First-principles data

At the r2SCAN meta-GGA level, cubic AgSF$_{6}$ in Fm-3m shows a density of 3.095 g/cm³, a mean distance to the nearest neighbour of 1.811 Å, a lattice constant a of 8.168 Å and a mean distance from the S site to its 6 nearest neighbours of 1.734 Å.

At the rMS-RPBEl level, monoclinic Pb$_{5}$Te$_{3}$SSe in Cm shows a volume of 32.5 Å³/atom.

At the DFT (PBEsol) level, trigonal BaNi$_{2}$As$_{2}$ in P-3m1 shows a lowest optical phonon at the zone centre (negative if imaginary) of 90.93 cm⁻¹, a resistivity from phonons at 300 K (in the basal plane) of 17.62 μΩ cm, a resistivity from phonons at 300 K (along c) of 25.82 μΩ cm, an electron-phonon coupling constant λ of 0.338 and an electrons' mean free path at 300 K of 7.024 nm. As measured, BaNi2As2 (I4/mmm) has a resistivity of 70 μΩ cm (in the basal plane, 295 K, four-probe). As measured, BaNi2As2 (I4/mmm) has a resistivity of 50 μΩ cm (single crystal, in the basal plane, 300 K, dc resistivity).

At the rev-vdW-DF2 level, KPtO6I in P312 (remark: doubtful: it includes the strain energy of another functional's geometry) shows a formation energy of -0.88 eV/atom.

According to r2SCAN meta-GGA, orthorhombic Zr$_{2}$Ta$_{2}$CoIrSi$_{4}$ in C222 has a lattice constant a of 5.470 Å, a lattice constant b of 10.86 Å, a lattice constant c of 5.457 Å, a density of 9.301 g/cm³ and a mean distance to the nearest neighbour of 2.495 Å.

At the HSE06 hybrid DFT level, trigonal Ga$_{5}$Sb$_{3}$N$_{6}$As$_{2}$ in P3m1 shows a density of states within about 0.4 eV of the Fermi level of 0.192 states/eV per atom.

According to r2SCAN meta-GGA, monoclinic BeCdSe$_{2}$ in Cm (under 1 GPa) has a lattice constant a of 12.99 Å, a lattice constant b of 3.890 Å, a lattice constant c of 7.032 Å, a density of 5.279 g/cm³, a mean distance to the nearest neighbour of 2.331 Å and a shortest distance from Cd to its first shell of neighbours of 2.614 Å.

According to r2SCAN meta-GGA, monoclinic InAl$_{3}$SbAs$_{3}$ in Pm has a volume of 25.8 Å³/atom.